How well do first-principles methods describe KMn2O(HPO4)(PO4) (P21/m)?

Volume. Calculations give 12.15 Å³/atom with r2SCAN+U. Measurements give 12.00 Å³/atom (diffraction).